DFT results

When monoclinic Ga2AlAsSe3 (space group Cm, No. 8) is calculated with SCAN+rVV10, the electron band mass is 0.12 m0. We ran DFT-LDA on hexagonal LiB (space group P63/mmc, No. 194) and found that its computed VBM–CBM gap is 0.0 eV. We ran r²SCAN+D3(BJ) on trigonal Hf3TaS2Se4Te2 (space group P3m1, No. 156) and found that its formation energy per atom is -1.2 eV per atom. We ran HSE06 hybrid DFT on rocksalt CdS (+3.6% isotropic strain within the (111) plane) and found that its V/N is 21 Å³/atom. Measurements on unstrained CdS (F-43m) find a volume of 24.81 Å³/atom (diffraction). When rhombohedral Te3As4 (space group R-3m, No. 166) (-1.2% isotropic strain within the (0001) plane) is calculated with SCAN+rVV10, the V/N is 25 Å³/atom. When orthorhombic ZnSiO3 (space group Ibam, No. 72) (uniaxial strain ∥ [001]: +2%) is calculated with DFT-LDA, the computed minimum direct energy gap is 3.470 eV. When NiAs-type AlAs (space group P63/mmc, No. 194) (-1% isotropic strain within the (0001) plane) is calculated with AM05, the near-Fermi-level density of states (DOS, window half-width ≈ 0.2 eV) is 0.222 states/eV per atom, the Fermi velocity averaged over the Fermi surface is 6.370 10⁵ m/s, the strain energy per atom is 1.365 meV/atom and the average in-plane stress (tensile positive) is -1.404 GPa. When Nb2CoIrPd8 (space group P-4m2) is calculated with DFT (PBEsol) (remark: doubtful), the formation energy per atom is 0.1 eV per atom. When Ru5NiSi6 (space group C2/m) (+1% uniaxial strain along [010]) is calculated with SevenNet-l3i5 (machine-learned potential), the strain energy per atom is 0.767 meV/atom and the uniaxial stress σ (positive in tension) is 1.927 GPa. When Y4HfRh5 (space group P4/mmm) (+1.5% uniaxial strain along [001]) is calculated with r2SCAN meta-GGA, the computed VBM–CBM gap is 0.0 eV. When W2CoPt2Si4 (space group P3m1) (on the lattice of W2CoNi2Si4) is calculated with SOGGA11, the near-Fermi-level density of states (DOS, window half-width ≈ 0.2 eV) is 0.403 states/eV per atom. When tetragonal BaAuSeF (space group P4/nmm, No. 129) is calculated with r2SCAN meta-GGA, the hole conductivity effective mass (directional harmonic mean) is 0.613 m0. When hexagonal Gd2O3 is calculated with MACE-MPA-0 (machine-learned potential), the V/N is 14 Å³/atom. In the lab, Gd2O3 (Ia-3) shows a volume of 15.70 Å³/atom (diffraction). When orthorhombic C12H14Ru (space group P212121, No. 19) (at a pressure of 1.5 GPa) is calculated with r²SCAN+D3(BJ), the first-shell H bond distance (max.) is 1.098 Å. When Na2ZrSeO6 (space group R-3) (+2% biaxial strain in the (0001) plane) is calculated with MS1, the V/N is 11 Å³/atom. When GdGa2 (space group P6/mmm) (+2% uniaxial strain along [1-100]) is calculated with r2SCAN meta-GGA, the computed VBM–CBM gap is 0.0 eV. When Fe2Pt7 (space group P-31m) (+1% uniaxial strain along [0001]) is calculated with BEEF-vdW, the near-Fermi-level density of states (DOS, window half-width ≈ 0.2 eV) is 0.889 states/eV per atom, the degree of spin polarisation around EF is -27.21 % and the maximum local spin moment is 3.107 μ_B. We ran PET-MAD-S 1.6+D3(BJ) (machine-learned potential) on rhombohedral InSCl (space group R3m, No. 160) and found that its VRH shear modulus G is 8.97 GPa, its isotropic Young's modulus in the Voigt–Reuss–Hill (VRH) scheme is 24.03 GPa, its C11 is 61.69 GPa, its C12 is 22.18 GPa, its C13 is 11.85 GPa and its C33 is 29.29 GPa. We ran r²SCAN+D3(BJ) on monoclinic SbGaCl6 (space group C2, No. 5) and found that its V/N is 26 Å³/atom. When SbGaCl6 (P21/c) is measured, the volume is 29.48 Å³/atom (diffraction). We ran PBEsol+DMFT on tetragonal Fe7AlN2 (space group P4/mmm, No. 123) (at the lattice parameters of Fe7InN2) and found that its maximum PM-phase persistent d-shell moment is 2.778 μ_B and its largest instantaneous d-electron local moment is 2.926 μ_B. We ran HSE06+D3(BJ) on triclinic C16H12N2O8PtS4 (space group P-1, No. 2) (at a pressure of 2 GPa) (remark: doubtful: the cell isn't fully relaxed) and found that its electron band mass is 1.17 m0. When an atomically thin sheet of MgC12 is calculated with r2SCAN meta-GGA, the vacuum work function is 3.4 eV. We ran HSEsol on Nb6WSi (space group Pm-3) and found that its near-Fermi-level density of states (DOS, window half-width ≈ 0.2 eV) is 0.471 states/eV per atom. When hexagonal RuN3O3Cl (space group P63mc, No. 186) is calculated with LAK (remark: doubtful: it includes the strain energy of another functional's geometry), the formation energy per atom is -0.2 eV per atom.